Formula; Space group; System; experiment; Theory; Remark; Result
ordered YSc₀.₅Al₀.₅N₂; No. 160; -; -; PET-OMAD-S (machine-learned potential); -; "shear modulus (Hill average) 114.5 GPa; Young's modulus (Hill average) 284.8 GPa; elastic constant C11 340.8 GPa; elastic constant C12 124.3 GPa; elastic constant C13 87.29 GPa; elastic constant C33 390.0 GPa"
Mn₃Sn; No. 194; -; a = 5.67, c = 4.53 Å (diffraction); PBE; -; "lattice constant a 5.449 Å; lattice constant c 4.315 Å; density 8.487 g/cm³; mean distance to the nearest neighbour 2.532 Å; shortest distance between two atoms 2.466 Å"
MoPt2-type VPt2; Immm; (001) surface, 8.4 Å film; -; PBE; -; "mean distance to the nearest neighbour 2.690 Å; distance between the film's outermost nuclei 6.847 Å; shortest distance between two atoms 2.689 Å"
In2AlN3; -; (100) film, about 10 Å thick (on the ordered crystal's own axes), with Sc for the outermost In; -; PBEsol; -; ionization energy 3.51 eV
K2MgZnF6; Fm-3m; Tl substituting for Mg, 14.3% Tl; -; r2SCAN+D3(BJ); -; "net spin moment of the cell 1 μB; largest spin moment on one atom 0.195 μB"
ordered PbS₀.₅Se₀.₅; No. 156; (112̄0) surface, 7.6 Å thick; bulk PbS0.5Se0.5 (alloy, Fm-3m): band gap = 0.33 eV (300 K); PBEsol; -; calculated band gap 1.55 eV
TiMo₆; No. 12; -; -; PBEsol; -; "density of states within about 0.2 eV of the Fermi level 0.606 states/eV per atom; shear modulus (Hill average) 105.5 GPa; Young's modulus (Hill average) 277.9 GPa; Poisson's ratio (Hill average) 0.317; longitudinal speed of sound in a polycrystal 6.385 km/s; transverse speed of sound in a polycrystal 3.304 km/s"
MgSn₅O₆; No. 8; 2D sheet, 1-layer; -; LDA; doubtful; ionization energy 5.53 eV
ordered W₀.₈Mo₀.₂; No. 69; (010) surface, 6.7 Å thick; -; PBE; -; surface energy 3.27 J/m²
Ga₂BSb₃; No. 9; -; -; PBE+D3; -; calculated band gap 0.58 eV
molybdic oxide; No. 129; -; MoO3 (orthorhombic, Pnma): formation enthalpy = -745.17 kJ/mol (298.15 K, combustion calorimetry); r2SCAN; -; formation energy -2.04 eV per atom
TiSnO₄; No. 119; (100) surface, 3.9 Å thick; -; PBEsol+U; doubtful: it includes the strain energy of another functional's geometry; surface energy 0.77 J/m²
SnSeTe; No. 156; (112̄0) surface, 10.3 Å thick; -; PBEsol; -; "mean distance to the nearest neighbour 2.741 Å; distance between the film's outermost nuclei 9.039 Å; shortest distance between two atoms 2.593 Å"
L12 Fe₃Pt; -; -; ordered moment = 2.7 μB (Cu3Au type, for Fe, 4.2 K, atomically ordered); LDA; -; "density of states within about 0.4 eV of the Fermi level 1.362 states/eV per atom; spin polarisation near the Fermi level -13.91 %; largest spin moment on one atom 2.400 μB"
CoPtNi; No. 107; -; -; PBEsol; -; "lattice constant a 2.623 Å; lattice constant c 10.57 Å"
CaAsTe3; R-3; sheet, 3 layers; -; PBE+D3(BJ); -; "mean distance to the nearest neighbour 2.695 Å; height between the outermost atoms 18.18 Å; mean spacing of the layers 7.158 Å"
ordered Ga₀.₆Al₀.₄As₀.₂Sb₀.₈; No. 44; -; -; PBEsol; -; volume 27.5 Å³ per atom
BiSbSTe₂; No. 160; 2D sheet, 1-layer; -; r2SCAN+D3(BJ); doubtful; electron affinity 4.19 eV
ordered In₀.₂Ga₀.₈As; No. 8; Sb_As (site 2 of 5), substitution level 1/15; -; optB88-vdW; doubtful: it includes the strain energy of another functional's geometry; substitution energy 0.68 eV
SrCdSnH₂; No. 156; (112̄0) surface, 14.2 Å thick; -; PBEsol; -; calculated smallest direct gap 0.665 eV
cubic cadmium(II) sulfide; No. 216; (110) surface, 10.3 Å thick; CdS (phase not stated): ionisation energy = 6.7 eV (single crystal, (110) face, 1x1 surface); r2SCAN; -; ionization energy 6.21 eV
MgPb; -; (100)-oriented slab, around 11 Å in thickness, indices relative to the ordered structure's axes, outermost Mg exchanged for In; -; PBEsol; -; calculated band gap 0.00 eV
BN; F-43m; (110) surface, 15.3 Å film; -; LDA; -; ionization energy 6.94 eV
mercuric telluride; No. 216; (110) surface, 4.7 Å thick; -; LDA; doubtful: it includes the strain energy of another functional's geometry; surface energy 0.21 J/m²
ordered ZnGa₀.₅Al₁.₅O₄; No. 166; Zn_Al (q = 0), supercell size: 28 atoms; -; PBE; -; "mean outward shift of the defect site's first shell of neighbours 0.105 Å; largest shift of a host atom 0.115 Å"
Cs₂LiGaH₄F₂; No. 12; -; -; PBEsol; -; "lattice constant a 10.62 Å; lattice constant b 6.020 Å; lattice constant c 4.957 Å"
W₂MoSi₆; No. 12; Va_Si (q = 0) (next to 3 Mo, 5 Si and 2 W), supercell size: 27 atoms; -; PBE; -; "mean outward shift of the defect site's first shell of neighbours -0.021 Å; largest shift of a host atom 0.115 Å"
Cs₄AgAu₃O₄; No. 42; -; -; PBEsol; -; volume 26.1 Å³ per atom
HfTaO₄; No. 123; -; -; r2SCAN; doubtful; density of states within about 0.4 eV of the Fermi level 0.553 states/eV per atom
hcp ruthenium metal; -; (0001) surface, 8.5 Å thick; -; LDA (VWN); -; density of states within about 0.2 eV of the Fermi level 1.205 states/eV per atom
Sc2InAlN4; C2/m; Sr substituting for Sc, 1 in 8; -; PBE; -; substitution energy 4.72 eV
TiMo2S4; C2/m; (010) surface, 6.3 Å film; -; r2SCAN; -; density of states within about 0.2 eV of the Fermi level 0.800 states/eV per atom